## monoclinic Zn₂Sn₂SbP₃ (C2, no. 5)
AMSET (on r2SCAN's bands) results
electron mobility (μe) of the cell's absorber: 3995.9 cm2/V·s
hole mobility μp in the solar cell: 599.5 cm2/V·s

## cubic IrSi (Pm3̄m, no. 221)
r²SCAN results
magnetization M: 0.33 μ_B/atom

## tetragonal Cu₈Ag (I4/mmm, no. 139)
r²SCAN results
density: 9.39 g/cc
energy relative to competing phases: 52 meV per atom
E_coh per atom: 3.73 eV atom⁻¹
electronic density of states at the Fermi level N(EF): 0.29 per eV per atom

## tetragonal BaTe₂ (I4/mcm, no. 140)
diffusion Monte Carlo on cohesion (with LDA's fixed nodes, against r2SCAN) results
diffusion Monte Carlo correction to the cohesive energy: 0.08 eV atom⁻¹

## Y4Zr3O12 (P-1)
a fit to the RPA's screening (on r2SCAN's bands) results
inverse screening radius: 1.42 Å⁻¹

## Cs2Ni3F8 (C2/m)
r2SCAN+U results
calculated VBM–CBM gap: 4.85 eV

## orthorhombic HgIn₂Te₂ (Ibam, no. 72)
r²SCAN results
density: 6.64 g/cc
energy relative to competing phases: 278 meV per atom
E_coh per atom: 2.07 eV atom⁻¹
electronic density of states at the Fermi level N(EF): 0.16 per eV per atom

## cubic Cd₂Zn (Fm3̄m, no. 225)
the RPA on a second structure type (on r2SCAN's orbitals) results
relative energy of the rutile phase in the random-phase approximation: 206 meV per atom
abs(E_RPA − E_RPA(rutile-type)): 206 meV per atom

## diamond-cubic Ge (Fd-3m)
HSE06 results
calculated VBM–CBM gap: 0.77 eV

## monoclinic Hg₃TeS₂ (Cc, no. 9)
r2SCAN+rVV10 results
density: 7.75 g/cc
energy relative to competing phases: 43 meV per atom
E_coh per atom: 1.99 eV atom⁻¹
electronic density of states at the Fermi level N(EF): 0.00 per eV per atom

## C15b LaMgNi₄, pair: La Mg
PET-OMATPES scaled to r2SCAN, in a cluster expansion on structures that the potential relaxed and DFT didn't results
order–disorder Tc (MLIP cluster expansion, rescaled to DFT): 960 K
T for full site disorder (MLIP-based CE, DFT-scaled): 1010 K
antisite concentration at 1000 K from a DFT-scaled cluster expansion of a machine-learned potential: 31.9 %
DFT-scaled ordering energy (ML potential cluster expansion): 20 meV per atom

## tetragonal In₃GaTe₄ (I4̄2m, no. 121)
G₀W₀@HSE06 with spin-orbit coupling results
E_inv (G0W0, negative for inverted bands): 1.73 eV
G0W0 class margin: 1.73 eV

## rhombohedral Hf₄C₃ (R3̄m, no. 166)
r²SCAN results
K0: 183 GPa

## monoclinic Ti₄CN(1 1 1̄) surface (P2₁/c, no. 14)
r²SCAN results
surface energy σ: 2.64 J/m²

## rhombohedral MgSb₂Te₄ (R3̄m, no. 166)
r2SCAN+rVV10 results
magnetization M: 0.00 μ_B/atom

## AlB2-type BaGa₂, compare: elements
LDA results
DFT-LDA atomic volume: 26.68 Å³/atom
LDA formation energy: -0.506 eV atom⁻¹

## orthorhombic Hf₂ZnB₂ (Cmmm, no. 65)
r²SCAN results
calculated VBM–CBM gap: 0.00 eV

## Ti2CrRh (Fm-3m), (331) surface
r²SCAN results
surface energy σ: 2.17 J/m²

## cubic Si₃As₄ (P4̄3m, no. 215)
HSE06 results
calculated direct band gap: 0.99 eV

## WMn2B4 (Immm), (112) surface
r²SCAN results
WF: 4.75 eV

## orthorhombic TbNiSi (Pnma, no. 62)
r²SCAN results
formation energy from the elements: -0.83 eV atom⁻¹

## orthorhombic Ba₂ZnO₃ (Pnma, no. 62)
the RPA on the volume (on r2SCAN's orbitals) results
volume in the random-phase approximation: 17.10 Å³/atom
experiment: Ba2ZnO3 (C2/c): volume 17.36 Å³/atom (diffraction)

## orthorhombic TaVMo (Imma, no. 74)
r²SCAN results
magnetization M: 0.00 μ_B/atom

## FeGa6Sn2 (Amm2)
r²SCAN results
largest atomic magnetic moment: 1.73 Bohr magnetons
magnetization: 0.00 T
magnitude of the spin polarization at the Fermi level: 0.00 %
FM stabilisation energy against the most favourable competing order: -30 meV per magnetic atom